Calculated properties

Formula & Space group & Case & Functional & Calculated E$_g$ [eV] & experimental value \\
\hline
vacancy-ordered double perovskite Rb2SnCl6 & Fm-3m & -1% uniaxial strain along [001] & r²SCAN+D3(BJ) & 2.96 & unstrained Rb2SnCl6 (Fm-3m): optical gap = 4.42 eV (powder, diffuse reflectance) \\
10H-zinc(II) sulfide & - & (0001) biaxial strain, ε = -0.8% & HSEsol & 3.27 & unstrained ZnS (phase not stated): band gap = 3.68 eV (bulk, approximate value) \\